Computed values

Calculations on CrFeCoPb (space group F-43m) with PBEsol yield a density of electronic states g(E) within roughly 0.2 eV on either side of the Fermi level of 0.888 states/eV per atom, an avg. Fermi velocity vF of 1.498 10⁵ m/s, a spin polarization around the Fermi energy of 85.07 %, a Voigt–Reuss–Hill shear modulus of 40.59 GPa, a Hill-averaged Young's modulus of 113.2 GPa and an elastic tensor component C11 of 197.6 GPa.

With rMS-RPBEl, we obtain for KBaSeI (space group P4/mmm) a volume of 42 Å3/atom.

Calculations on Pb3Ge4S3Se4 (space group R3m) with BLYP yield a volume of 28 Å3/atom.

Calculations on TiZrSn2As2 (space group P4mm) with HSE06 yield a volume of 21 Å3/atom.

Calculations on Sb2OSTe (space group C2/m) with r²SCAN+D3(BJ) yield a volume of 25 Å3/atom.

With HSE06, we obtain for AlFeMn2 (space group P4/mmm) (remark: doubtful: it relaxed to a cell whose proportions differ from the given one's by over 8%) a K0 of 90 GPa.

With SevenNet-0 (machine-learned potential), we obtain for Rh2LaAsP (space group I4mm) (remark: doubtful: it relaxed to a cell whose proportions differ from the given one's by over 8%) a frequency of the lowest Γ-point optical mode (negative values denote imaginary frequencies) of 47.45 cm-1.

With r²SCAN, we obtain for calcium ferrite-type In2SrO4 (+1.6% equibiaxial strain in (001), other strain components zero) a strain energy Es of 6.881 meV/atom and a half-trace of the in-plane stress tensor (compression negative) of 4.990 GPa.

Calculations on RuMoTi2 (space group Fm-3m) with vdW-DF-C09 yield a volume of 15 Å3/atom.

Calculations on Co2NbTaSi2 (space group P-4m2) (+1.5% equibiaxial strain in (001), other strain components zero) with TASK yield a theoretical minimum direct energy gap of 1.731 eV.

With r²SCAN, we obtain for Zr2Si (space group I4/mcm) a density of electronic states g(E) within roughly 0.2 eV on either side of the Fermi level of 0.465 states/eV per atom, a direction-averaged Drude plasma frequency of 3.548 eV, an intraband plasma energy for polarisation parallel to the basal plane of 2.825 eV, a Drude plasma energy ħω_p along the c axis of 4.670 eV, a directionally averaged resistivity–mean free path product of 19.20 10⁻¹⁶ Ω m² and a basal-plane ρλ of 27.43 10⁻¹⁶ Ω m².

With optB88-vdW, we obtain for AgCaSeCl (space group R-3m) ((0001) biaxial strain, ε = -1.5%) a strain energy Es of 1.594 meV/atom and a half-trace of the in-plane stress tensor (compression negative) of -0.677 GPa.

With PET-OMat-S (machine-learned potential), we obtain for TaHfSi (space group P4/nmm) (remark: without LO-TO splitting) a top zone-centre optical mode of 349 cm-1.

With PBEsol, we obtain for wurtzite ZnO (uniaxial strain ε = +2% along [11-20]) a volume of 12 Å3/atom. Measurements on unstrained ZnO (P63mc) find a volume of 11.90 Å³/atom (293 K, diffraction).

With M06-2X, we obtain for Zn4S3Se (space group Pmn21) a theoretical minimum direct energy gap of 6.041 eV.

With rev-vdW-DF2, we obtain for TiCdAg2S2Te2 (space group Fmm2) (remark: without LO-TO splitting) a top zone-centre optical mode of 392 cm-1.